| compound | symmetry | case | functional | remark | result | measured |
|---|---|---|---|---|---|---|
| monoclinic MgBePN₃ | Cm | - | r2SCAN | - | theoretical bandgap 4.5 eV | - |
| tetragonal SrMgScPt₂ | I4̄m2 | - | HSE06 | - | formation enthalpy -1.0 eV per atom | - |
| trigonal ordered Hg₀.₁₂₅Zn₀.₈₇₅S | P3m1 | - | r2SCAN | - | formation enthalpy -0.9 eV per atom | - |
| L10 AuCu | P4/mmm | - | EAM (force field) | - | frequency of the lowest Γ-point optical mode (negative values denote imaginary frequencies) 138.6 cm^-1 | - |
| Nb2O5 | P21/m | - | r²SCAN+D3(BJ) | - | mean Nb NN distance 1.750 angstrom | - |
| hexagonal TiZnAl | P6̄m2 | on the lattice of TiZnGa | r2SCAN | - | room-temperature resistivity 27 μΩ cm | - |
| TlInCl3 | R3 | -0.75% biaxial strain in the (0001) plane | HSE06 | - | theoretical Eg^dir 3.025 eV | - |
| rhombohedral Sn₃AsO₄F₃ | R3 | - | PBEsol | - | static dielectric constant κ 18 | - |
| monoclinic InSe | C2/m | +1.5% biaxial strain in the (100) plane | r²SCAN+D3(BJ) | doubtful: it relaxed to a cell whose proportions differ from the given one's by over 8%; without LO-TO splitting | top zone-centre optical mode 221 cm^-1 | unstrained InSe (gamma (layered), R3m): highest zone-centre phonon = 227 cm⁻¹ (Raman) |
| trigonal ordered Sc₀.₁₂₅In₀.₇₅Ga₀.₁₂₅N | P3m1 | - | r2SCAN | - | harmonic mean of the directional hole effective masses 0.311 mₑ | - |
| tetragonal CaMgS₂ | P4/mmm | - | r²SCAN+D4 | - | cell volume per atom 20 Å^3/atom | - |
| alpha′-Ga₂S₃ | Cc | -1.5% uniaxial strain along [010] | PBEsol | without LO-TO splitting | top zone-centre optical mode 395 cm^-1 | unstrained Ga2S3 (Cc): highest zone-centre phonon = 411 cm⁻¹ (powder, infrared spectroscopy) |
| monoclinic Rh₂CoNi | C2/m | - | PBEsol | - | Poisson's ratio νH in the Hill approximation 0.272; isotropic aggregate VP 6.197 km/s; transverse acoustic velocity vT in polycrystalline form 3.469 km/s; Debye temperature derived from elastic moduli 499.1 K | - |
| layered hexagonal MgMoN₂ | - | +4.5% biaxial strain in the (10-10) plane | vdW-DF3-opt1 | - | frequency of the lowest Γ-point optical mode (negative values denote imaginary frequencies) 95.78 cm^-1 | - |
| orthorhombic ordered GaP₀.₂As₀.₂Sb₀.₆ | Imm2 | at 1 GPa | HSE06 | - | cell volume per atom 25 Å^3/atom | - |
| tetragonal GaAl₂As₂Sb | I4̄m2 | - | HSE06 | - | theoretical Eg^dir 1.703 eV | - |